compound, symmetry, functional, E_f [eV per atom], measured
NiZn2, Cmcm, r²SCAN, -0.19, -
trigonal BaMg₃CrO₁₂P₂, "P3̄, no. 147", r2SCAN+rVV10, -2.76, -
orthorhombic GaAc₃N₄, "Pnma, no. 62", r2SCAN+rVV10, -1.12, -
rhombohedral Pt₂B, "R3m, no. 160", r²SCAN, -0.21, -
cubic CoFe₇, "Im3̄m, no. 229", r²SCAN, -0.06, -
triclinic Al₄O₁₁As₂, "P1̄, no. 2", r²SCAN, -2.47, -
V3W13SnBi, I4mm, r²SCAN, 0.01, -
tetragonal Al₄CuLiNaSi₂, "I4mm, no. 107", r²SCAN, -0.17, -
cubic Sr₄NaB₃N₆, "Im3̄m, no. 229", r2SCAN+rVV10, -1.30, -
Hf2N2Po, P42/nmc, r²SCAN, -1.53, -
monoclinic AgLu₂₃Ba₁₂O₄₈, "Pm, no. 6", r²SCAN, -3.42, -
tetragonal Rb₂SbH, "I4mm, no. 107", r2SCAN+rVV10, -0.42, -
rhombohedral IrNaS₂, "R3̄m, no. 166", r2SCAN+rVV10, -0.84, -
cubic AcO, "Fm3̄m, no. 225", r²SCAN, -2.79, -
monoclinic WSnNaCs₄O₃F₉, "Pm, no. 6", r²SCAN, -2.86, -
Pt5Cu, Cmmm, r²SCAN, -0.10, -
tetragonal HfBaN₂, "P4/nmm, no. 129", r2SCANh, -1.58, -
tetragonal Ir₂NaSi₂, "P4/nmm, no. 129", r²SCAN, -0.64, -
monoclinic AuTa₃C₂Sb, "P2₁/m, no. 11", PBEsol, -0.51, -
monoclinic ZrInNaTeSe₆, "C2, no. 5", r2SCAN+rVV10, -0.84, -
monoclinic Ti₃Y₂Cs₂O₁₀, "P2₁/c, no. 14", r2SCAN+U+rVV10, -3.31, -
cubic W₃Hf₃N, "Fd3̄m, no. 227", r²SCAN, -0.61, -
monoclinic ZrHfSr₂O₆, "P2₁/c, no. 14", r²SCAN, -3.64, -
monoclinic IrSnZnMgSbO₈, "P2₁, no. 4", HSE06, -1.54, -
hexagonal GdLa, "P6₃/mmc, no. 194", r²SCAN, -0.01, -
LaSb3S6, P21/c, r²SCAN, -0.85, -
orthorhombic Ga₉Ba₁₁C₆₀, "Amm2, no. 38", r2SCAN+rVV10, -0.14, -
trigonal Bi₃Cu₄Y₅, "P3̄m1, no. 164", r²SCAN, -0.63, -
orthorhombic YCs₃As₂, "Ibam, no. 72", r²SCAN, -0.88, -
orthorhombic USrO₄, "Cmmm, no. 65", r²SCAN, -3.36, USrO4 (Pbcm): formation enthalpy -1985 kJ/mol (calorimetry)
monoclinic PtNi₉, "P2/m, no. 10", r²SCAN, 0.01, "Pt0.1Ni0.9 (alloy, Fm-3m): formation enthalpy -2.72 kJ/mol (298 K, solid solution, from solid Pt and Ni)"
hexagonal Ge₂Ta₉S₆, "P6̄2m, no. 189", r²SCAN, -0.76, -